Task: estimate the SevenNet-l3i5 (machine-learned potential) result for BiOF (No. 166) (biaxially strained by -1.2% in the (0001) plane).
Answer: cell volume per atom 15.8 Å³ per atom
As measured, unstrained BiOF (P4/nmm) has a volume of 14.66 Å³/atom (diffraction).

Task: estimate the DFT-r2SCAN result for B2 KCl.
Answer: cell volume per atom 26.7 Å³ per atom
Experimentally, KCl (Fm-3m) has a volume of 30.94 Å³/atom (diffraction).

Q: What does SevenNet-0 (machine-learned potential) give for intermetallic PtPdNi2 (No. 12)?
A: The cell volume per atom is 13.5 Å³ per atom.

Task: estimate the DFT-r2SCAN result for titanium vanadium silicide (TiVSi) (No. 160) (at 3 gigapascals).
Answer: cell volume per atom 15.3 Å³ per atom

Q: What does EAM (force field) give for intermetallic CoNi2Cu (No. 99) (biaxially strained by -1% in the (001) plane)?
A: The cell volume per atom is 11.1 Å³ per atom.

Q: What does PET-OMat-S (machine-learned potential) give for TaNbS5 (Imma)?
A: The cell volume per atom is 25.1 Å³ per atom.

Task: estimate the GFN1-xTB (tight binding) result for titanium tantalum vanadium carbide (Ti2TaVC4) (No. 12) (biaxially strained by -3% in the (001) plane).
Answer: cell volume per atom 8.3 Å³ per atom

Task: estimate the MACE-MPA-0 (machine-learned potential) result for hafnium vanadium carbide (HfVC) (No. 62).
Answer: cell volume per atom 13.8 Å³ per atom

Q: What does DFT-PBEsol give for copper zinc titanium sulfide (Cu2ZnTiS4) (No. 31)?
A: The cell volume per atom is 18.4 Å³ per atom.

Task: estimate the SevenNet-0 (machine-learned potential) result for Ge6STe5 (P1) (+1% biaxial strain in the (001) plane).
Answer: cell volume per atom 28.4 Å³ per atom

Q: What does DFT-PBEsol give for ScIn2GaN4 (P3m1)?
A: The cell volume per atom is 14.1 Å³ per atom.

Task: estimate the DFT-r2SCAN result for ordered Hf0.5Ti0.5O2 (No. 7) (uniaxial strain ∥ [001]: +0.75%).
Answer: cell volume per atom 10.7 Å³ per atom

Task: estimate the PET-OMAD-S (machine-learned potential) result for scandium aluminum oxide (ScAlO3) (No. 161) (at 7.5 gigapascals).
Answer: cell volume per atom 9.4 Å³ per atom
Experimentally, ScAlO3 (Pnma) at ambient pressure has a volume of 9.30 Å³/atom (293 K, diffraction).

Q: What does vdW-DF-C09 give for CoCu (Cmmm)?
A: The cell volume per atom is 11.0 Å³ per atom.

Q: What does MS2 give for ordered PtNiGe0.5Si1.5 (No. 6)?
A: The cell volume per atom is 13.6 Å³ per atom.

Task: estimate the PET-MAD-S 1.6 (machine-learned potential) result for ordered In0.75Ga0.25Te0.5Se0.5 (No. 5).
Answer: cell volume per atom 30.5 Å³ per atom

Task: estimate the PBE+D3(BJ) result for Ga4GeS8 (No. 12).
Answer: cell volume per atom 20.8 Å³ per atom

Task: estimate the DFT-PBE result for lanthanum silver oxide (LaAgO3) (No. 185).
Answer: cell volume per atom 15.7 Å³ per atom

Task: estimate the DFT-PBEsol result for ordered Ga1.5Al0.5O3 (No. 8) (uniaxial strain ∥ [001]: -1%).
Answer: cell volume per atom 10.2 Å³ per atom

Q: What does rev-vdW-DF2 give for h-BN (No. 194) (uniaxial strain ∥ [11-20]: -1%)?
A: The cell volume per atom is 8.9 Å³ per atom.
As measured, unstrained BN (P63/mmc) has a volume of 9.04 Å³/atom (diffraction).

Q: What does PET-OMat-S (machine-learned potential) give for GeSi2N4 (No. 6)?
A: The cell volume per atom is 11.3 Å³ per atom.

Task: estimate the PET-OMAD-S (machine-learned potential) result for ordered W0.75Mo0.25O3 (No. 107) (biaxially strained by +1% in the (001) plane).
Answer: cell volume per atom 14.1 Å³ per atom

Q: What does MEAM (force field) give for intermetallic Co3Al4 (No. 8)?
A: The cell volume per atom is 12.9 Å³ per atom.

Q: What does PET-OMAD-S (machine-learned potential) give for vanadium molybdenum chromium nitride (VMo2CrN4) (No. 187)?
A: The cell volume per atom is 9.0 Å³ per atom.